[PBEsol] CsEuGa4H4 (P2/m): net moment = 0.7 μB/atom
[PBEsol] ordered Ge0.5Si0.5O2 (P2_12_12, orthorhombic), -1.2% equibiaxial strain in (100): static permittivity = 12
[LAK] ordered Mg0.25Cd0.5Zn0.25O (R3m, rhombohedral): calculated smallest direct gap = 0.885 eV
[vdW-DF-cx] CuAlNCl (R3m) (remark: without LO-TO splitting): top optical phonon = 723 cm-1
[LDA] CoRu2Ni (P3m1): net moment = 0.4 μB/atom
[PBEsol] CuFeOS (P3m1, trigonal) (remark: not the ground state): net moment = 1.1 μB/atom
[LDA (VWN)] InAlAsSb (Pmm2): calculated band gap = 0.0 eV
[PBEsol] ordered GeS1.25Te0.25Se0.5 (Cm, monoclinic): volume = 21 Å³/atom
[PBE] ZnCdHfGeO6 (R3, rhombohedral), +2.25% equibiaxial strain in (0001): strain normal to the (0001) plane = -2.145 %
[PW91] ferric niobate (Cmmm, orthorhombic), in the ferromagnetic phase: density of states within about 0.4 eV of the Fermi level = 0.296 states/eV per atom, spin polarisation near the Fermi level = -17.93 %, largest spin moment on one atom = 3.818 μB
[PBE] Li2ScAsS4 (C2/m, monoclinic): hole mass (harmonic mean over directions) = 0.757 m_e
[PBEsol] B1 yttrium monoarsenide: volume = 24 Å³/atom; vs observed: volume 24.21 Å³/atom (diffraction)
[HSE06@PBE] ordered Ca0.5Sr0.5O2 (I422, tetragonal), +1.5% uniaxial deformation along [001]: calculated smallest direct gap = 5.042 eV
[PBEsol] hexagonal lanthanum sesquioxide (P-3m1, trigonal), (0001)-plane biaxial strain: +2.25%, cell clamped out of plane: static permittivity = 36; vs observed: unstrained La2O3 (P-3m1): static permittivity 30 (approximate value)
[PBE] rutile titanium(IV) oxide (P4_2/mnm, tetragonal), -0.8% uniaxial deformation along [001]: mean electronic relative permittivity = 7.863, long-wavelength refractive index (mean over directions) = 2.804; vs observed: unstrained TiO2 (rutile, P42/mnm): electronic permittivity 7.37 (weighted mean over directions), refractive index 2.903 (at 589 nm, higher of two principal indices)
[PBE+D3(BJ)] B4N3As (P-6m2): lowest optical phonon at the zone centre (negative if imaginary) = -537.2 cm⁻¹